Computed values

According to PBE, wurtzite ZnTe (+1% (0001) biaxial strain, out-of-plane dimension fixed) (remark: without LO-TO splitting) has a maximum zone-center phonon frequency (no LO-TO splitting) of 165 cm-1. Measurements on unstrained ZnTe (zinc blende, F-43m) find a highest zone-centre phonon of 177 cm⁻¹ (single crystal, 300 K, off-resonance Raman). According to PET-OMAD-S (machine-learned potential), Ba1 I1 P1 Sr1 in R3m has a ΔE_f of -1.49 eV per atom. According to PET-OMat-S (machine-learned potential), Ag3 Pd3 Sn2 in Pmm2 has a lowest optical phonon frequency at Γ (imaginary shown as negative) of 51.70 cm-1. According to r2SCAN+rVV10, C2 Si3 in Imm2 has a mean density of states in a window of roughly ±0.2 eV centred on E_F of 0.129 states/eV per atom. According to PBEsol, Al1 Ga1 Sb2 in Pmc21 has an atomic volume of 28.9 A^3/atom. At the PBE level, hexagonal LaCl3 in P63/m (+3.6% (0001) biaxial strain, out-of-plane dimension fixed) shows a computed bandgap of 3.56 eV. In the lab, unstrained LaCl3 (P63/m) shows an optical gap of 6.53 eV (10 K, luminescence excitation spectrum). At the PBE level, L21 TmAg2In shows a net magnetization of 0.34 Bohr magnetons per atom. According to PBEsol, hexagonal PtSn (uniaxial ε_[11-20] = -3%, ε_⊥ = 0) has a lowest optical phonon frequency at Γ (imaginary shown as negative) of 84.78 cm-1. At the PET-OMat-S (machine-learned potential) level, Mg6Zn2CN in P4/mmm shows a K_0 of 68 GPa. According to PBEsol, Mg3 Zn1 in P63/mmc has a computed bandgap of 0.00 eV. At the PBE level, Al1 Ta1 in Pm-3m shows a mean density of states in a window of roughly ±0.2 eV centred on E_F of 0.986 states/eV per atom, an average band velocity magnitude at E_F of 4.268 10⁵ m/s and a total energy with respect to the CuPt structure type of 157.0 meV/atom. At the GFN1-xTB (tight binding) level, SnSiGe2 in Cm (+2% biaxial strain in the (001) plane) shows an atomic volume of 25.7 A^3/atom. According to PBEsol, HfTi3O8 in C222 (-3% biaxial strain in the (001) plane) has an average electron effective mass of 0.61 mₑ. At the optB88-vdW level, rock-salt NbC in Fm-3m ((001) in-plane biaxial strain of +2.4%) shows a mean density of states in a window of roughly ±0.2 eV centred on E_F of 0.403 states/eV per atom, an average band velocity magnitude at E_F of 7.520 10⁵ m/s, a strain energy of 27.14 meV/atom and a direction-averaged in-plane stress σ_ip (positive for tension) of 14.99 GPa. According to PBE, Ni1 Sb2 Zn1 in P-3m1 has a ρ_calc of 7.529 g/cm^3, an average nearest-neighbor distance of 2.628 Å, a unit-cell parameter a of 4.271 Å, a unit-cell edge length c of 5.132 Å and a Zn-site bond length averaged over the 8 nearest neighbours of 2.803 Å. According to PBEsol, antiperovskite ZnCNi3 (remark: doubtful: it includes the strain energy of another functional's geometry) has a ΔE_f of -0.08 eV per atom. At the r2SCAN level, Ge1 Sn2 Te3 in P-3m1 ((11-20) in-plane biaxial strain of -2%) (remark: doubtful) shows a strain energy of 7.614 meV/atom. According to CHGNet 0.3.0 (machine-learned potential), defect chalcopyrite HgGa2S4 (under uniaxial strain of +2% in the [001] direction) has an atomic volume of 23.9 A^3/atom. Experiment gives unstrained HgGa2S4 (I-4) a volume of 22.21 Å³/atom (diffraction). According to SevenNet-l3i5 (machine-learned potential), O3 Ru1 Ti1 in R-3 (remark: doubtful: it relaxed to a cell whose proportions differ from the given one's by over 8%) has a lowest optical phonon frequency at Γ (imaginary shown as negative) of 98.82 cm-1. According to r2SCAN, orthorhombic tridymite (SiO2) in C2221 (remark: doubtful) has a m_h* (harmonic average over directions) of 2.360 mₑ. According to LDA, Mo1 O6 W1 in Amm2 ((001) in-plane biaxial strain of +1.6%) has a computed smallest direct gap of 1.236 eV. According to PBEsol, O8 Si3 Sn1 in Cmmm has a unit-cell parameter a of 6.040 Å, a b-axis length of 6.222 Å, a unit-cell edge length c of 5.673 Å, a ρ_calc of 5.156 g/cm^3 and an average nearest-neighbor distance of 1.809 Å. At the WC level, FePtPdNi in Pmmm (at 16 GPa) shows a mean density of states in a window of roughly ±0.2 eV centred on E_F of 0.786 states/eV per atom, an average band velocity magnitude at E_F of 3.217 10⁵ m/s, a spin polarization P close to the Fermi level of -55.51 % and a largest on-site spin moment of 3.080 Bohr magnetons. According to PBEsol, Ca1 O3 Ru1 in I4/mcm has a mean density of states in a window of roughly ±0.2 eV centred on E_F of 0.619 states/eV per atom, a spin polarization P close to the Fermi level of -28.73 % and a largest on-site spin moment of 0.891 Bohr magnetons.